MACE-MPA-0 (machine-learned potential) predicts that rhombohedral FeCr3Si4 (R3) has a shear modulus (VRH average) of 106.2 GPa, an aggregate Young's modulus Y (VRH) of 263.1 GPa, a second-order elastic constant C11 of 323.3 GPa, a second-order elastic constant C12 of 102.5 GPa, a second-order elastic constant C13 of 98.25 GPa and a second-order elastic constant C33 of 269.4 GPa.
PET-MAD-S 1.6 (machine-learned potential) predicts that orthorhombic HgCd2S2Se (Imm2) has a shear modulus (VRH average) of 14.28 GPa, an aggregate Young's modulus Y (VRH) of 39.39 GPa, a ν_VRH of 0.380, a longitudinal wave velocity of the polycrystalline aggregate of 3.538 km s⁻¹, a vt (polycrystal) of 1.558 km s⁻¹ and a Debye temperature from elastic wave velocities of 175.1 K.
PET-OMat-S (machine-learned potential) gives HfTiNbN3 (I4mm) a shear modulus (VRH average) of 119.0 GPa, an aggregate Young's modulus Y (VRH) of 309.8 GPa, a second-order elastic constant C11 of 460.3 GPa, a second-order elastic constant C12 of 230.4 GPa, a second-order elastic constant C13 of 127.1 GPa and a second-order elastic constant C33 of 456.0 GPa.
Experiment gives GaP (F-43m) a shear modulus of 55.3 GPa (isotropic average of measured elastic constants), a Young's modulus of 140 GPa, a C11 of 143.9 GPa (zinc blende), a C12 of 62.03 GPa and a C44 of 71.6 GPa (cubic, single crystal, 298 K). LDA gives 3C-gallium monophosphide a shear modulus (VRH average) of 55.82 GPa, an aggregate Young's modulus Y (VRH) of 138.7 GPa, a second-order elastic constant C11 of 141.9 GPa, a second-order elastic constant C12 of 63.63 GPa and a second-order elastic constant C44 of 70.82 GPa.
PET-OMat-S (machine-learned potential) gives InGa4P2Sb3 (R3m) a shear modulus (VRH average) of 29.83 GPa, an aggregate Young's modulus Y (VRH) of 74.80 GPa, a second-order elastic constant C11 of 95.27 GPa, a second-order elastic constant C12 of 31.77 GPa, a second-order elastic constant C13 of 23.76 GPa and a second-order elastic constant C33 of 106.6 GPa.
PBEsol predicts that monoclinic B6N5P (Cm) has a shear modulus (VRH average) of 295.0 GPa, an aggregate Young's modulus Y (VRH) of 674.6 GPa, a ν_VRH of 0.143, an empirical Vickers hardness estimate of 44.55 GPa and a longitudinal wave velocity of the polycrystalline aggregate of 14.46 km s⁻¹.
vdW-DF2 gives monoclinic PtHfSe4 (P2/m) a shear modulus (VRH average) of 15.86 GPa and an aggregate Young's modulus Y (VRH) of 41.22 GPa.
PET-MAD-S 1.6+D3(BJ) (machine-learned potential) gives monoclinic Bi2Sb4Se2Te7 (Cm) a shear modulus (VRH average) of 16.10 GPa and an aggregate Young's modulus Y (VRH) of 40.79 GPa.
PET-MAD-S 1.6 (machine-learned potential) predicts that rhombohedral ZrCdAu6Se6 (R3) has a shear modulus (VRH average) of 15.01 GPa, an aggregate Young's modulus Y (VRH) of 38.72 GPa, a second-order elastic constant C11 of 44.74 GPa, a second-order elastic constant C12 of 24.19 GPa, a second-order elastic constant C13 of 18.66 GPa and a second-order elastic constant C33 of 65.69 GPa.
PET-MAD-S 1.6 (machine-learned potential) predicts that rhombohedral TiScH4 (R-3m) has a shear modulus (VRH average) of 64.99 GPa, an aggregate Young's modulus Y (VRH) of 162.4 GPa, a second-order elastic constant C11 of 202.9 GPa, a second-order elastic constant C12 of 62.60 GPa, a second-order elastic constant C13 of 59.19 GPa and a second-order elastic constant C33 of 206.3 GPa.
SevenNet-l3i5 (machine-learned potential) predicts that hexagonal TaW2N3 (P-6m2) has a shear modulus (VRH average) of 118.7 GPa, an aggregate Young's modulus Y (VRH) of 320.9 GPa, a second-order elastic constant C11 of 478.2 GPa, a second-order elastic constant C12 of 282.4 GPa, a second-order elastic constant C13 of 263.8 GPa and a second-order elastic constant C33 of 703.7 GPa.
GFN1-xTB (tight binding) predicts that Ga3AlAs3Sb (P3m1) has a shear modulus (VRH average) of 23.35 GPa, an aggregate Young's modulus Y (VRH) of 61.91 GPa, a second-order elastic constant C11 of 90.85 GPa, a second-order elastic constant C12 of 49.29 GPa, a second-order elastic constant C13 of 32.43 GPa and a second-order elastic constant C33 of 122.6 GPa.